Simulation summary

At the HSE level, CaRu4Sn6 (space group I-42m) (remark: doubtful: it includes the strain energy of another functional's geometry) shows a formation energy of -0.34 eV atom⁻¹. According to r²SCAN+D4, SrInBi2 (space group P4/mmm) has an electronic DOS in a window of about ±0.4 eV centered on the Fermi energy of 0.448 states/eV per atom. At the GGA-PBEsol level, a La substitutional on Ba (20-fold site) in BaPt3 (space group C2/m) (1 out of 9) shows an electronic DOS in a window of about ±0.4 eV centered on the Fermi energy of 0.574 states/eV per atom. According to PET-MAD-S 1.6 (machine-learned potential), Si substituting for Al in Ca2AlGeP (space group P-1) (1 in 6) has a substitution energy of 0.88 eV. According to PET-OMat-S (machine-learned potential), a neutral Al vacancy in MnFeAl2 (space group Fm-3m) (32-atom cell, from the pure elements) has a formation energy E_f of 2.12 eV. According to MGGAC, an atomically thin sheet of INbO2 has a CBM depth below vacuum of 4.82 eV. According to vdW-DF-C09, the (100) surface of GeNi3Rh4 (space group I4/mmm) (5.7 Å thick layer) has an electronic DOS in a window of about ±0.2 eV centered on the Fermi energy of 1.741 states/eV per atom, a spin polarization around the Fermi energy of -16.72 % and a maximum site-projected spin moment of 0.555 μ_B. According to rVV10, a sheet of NbPtS2Se2 (space group Pm) (2 layers) (remark: doubtful) has a work function of 5.27 eV. At the GGA-PBEsol level, a neutral native Zn interstitial in MgO4Zn3 (space group Cc) (supercell of 32 atoms) shows a calculated largest Eg near the Fermi energy of 0.735 eV and a calculated energy separation between the highest filled and lowest empty states of 0.735 eV. Experimentally, Mg0.25Zn0.75O (alloy, wurtzite, P63mc) has a band gap of 3.8 eV (film, 300 K, optical absorption). According to HSE, the (001) surface of As3In5Sb2 (space group C2/m) (13.1 Å thick layer) has a work function of 4.46 eV. At the SG4 level, L10 RhV shows a volume of 13.2 Å³/atom. In experiments on RhV (P4/mmm), the volume is 13.58 Å³/atom (diffraction). According to r²SCAN+SOC, a neutral Se vacancy (site 2 of 2) in Y8Pt3PSe4 (space group R-3m) (32-atom cell) has an electronic DOS in a window of about ±0.4 eV centered on the Fermi energy of 0.614 states/eV per atom. At the HSE level, the (001) surface of InN3Sc2 (space group Pmmn) (9.6 Å thick layer) shows a calculated minimum direct band gap of 0.594 eV. At the HSEsol level, neutral antisite Rb on the Cs sublattice (site 2 of 2) in Cs2I4InRb (space group P2/m) (supercell of 32 atoms) shows a calculated largest Eg near the Fermi energy of 3.624 eV and a calculated energy separation between the highest filled and lowest empty states of 3.624 eV. According to r²SCAN+rVV10, a neutral Ni interstitial in RhNi3Se8 (space group P-3m1) (36-atom cell, from the pure elements) (remark: doubtful: it includes the strain energy of another functional's geometry) has a formation energy E_f of -0.13 eV. According to r²SCAN, HgTe5Zn4 (space group I-4m2) has a formation energy of -0.48 eV atom⁻¹. According to PBEsol+DMFT, the (10-10) surface of CrNTa (space group P31m) (17.5 Å thick layer) (remark: doubtful: the result may owe much to the strain of another method's geometry) has a largest long-lived d-shell local moment in the paramagnetic state of 1.132 μ_B, a largest instantaneous d-electron local moment of 2.288 μ_B and a quasiparticle mass renormalization of 1.613. At the rVV10 level, an atomically thin sheet of P2S6Ti (space group R3) (1-layer) shows a cleaving energy of 0.31 J/m². According to GGA-PBEsol, a Ni substitutional on Pd (next to 2 Au and 10 Pd) in AuPd7 (space group Fm-3m) (1 out of 28) has an electronic DOS in a window of about ±0.4 eV centered on the Fermi energy of 1.519 states/eV per atom, a spin polarization around the Fermi energy of -14.86 % and a maximum site-projected spin moment of 0.975 μ_B. At the r²SCAN level, neutral antisite Ti on the Cr sublattice in CrRhTi2 (space group P4/mmm) (32-atom supercell, elemental reference states) shows a formation energy E_f of 0.02 eV. According to LDA, Bi substituting for Al in AgAlTe2 (space group I-42d) (1 in 8) has a calculated largest Eg near the Fermi energy of 0.886 eV and a calculated energy separation between the highest filled and lowest empty states of 0.886 eV. In experiments on undoped AgAlTe2 (chalcopyrite, I-42d), the band gap is 2.27 eV (direct). At the SCAN+rVV10 level, the (11-20) surface of KICl2 (space group P63/mmc) (12.5 Å film) (remark: doubtful: it includes the strain energy of another functional's geometry) shows a specific surface energy of 0.14 J/m². According to r²SCAN+D3(BJ), a Sn substitutional on Mg in BIr4Mg2Sc2 (space group I4/mmm) (1 out of 8) has a substitution energy of 0.73 eV. At the WC level, a neutral native N interstitial in InN2Sc (space group C2/c) (supercell of 32 atoms) shows a total spin moment ms of the cell of 1 μ_B and a maximum site-projected spin moment of 0.260 μ_B. At the GGA-PBEsol level, Au3Pt4 (space group R-3m) shows an electronic DOS in a window of about ±0.4 eV centered on the Fermi energy of 0.971 states/eV per atom. At the GGA-PBEsol level, the (11-20) surface of C3NNb2Ti2 (space group R-3m) (4.6 Å thick layer) shows an electronic DOS in a window of about ±0.2 eV centered on the Fermi energy of 0.535 states/eV per atom. According to HSE, the (100) surface of F7RbTl2 (space group Cmmm) (6.9 Å thick layer) has a specific surface energy of 0.21 J/m². At the HSE level, a neutral O monovacancy (site 3 of 6) in Ga2Mg3O6 (space group R3m) (supercell of 33 atoms) shows a calculated largest Eg near the Fermi energy of 3.078 eV and a calculated energy separation between the highest filled and lowest empty states of 3.078 eV. According to mBEEF, the (110) surface of FeHf2In (space group P4/mmm) (6.4 Å thick layer) has a calculated bandgap energy of 0.00 eV. According to HSE, the (001) surface of Au2BaSe4Si (space group I222) (12.4 Å thick layer) has a calculated minimum direct band gap of 2.153 eV. According to HSE, an As substitutional on Sb in Cu5Sb (space group C2/m) (1 out of 6) has an electronic DOS in a window of about ±0.4 eV centered on the Fermi energy of 0.204 states/eV per atom. According to PET-OMAD-S+D3(BJ) (machine-learned potential), Al2Ga6S5Se2Te (space group Cm) has a volume of 22.1 Å³/atom.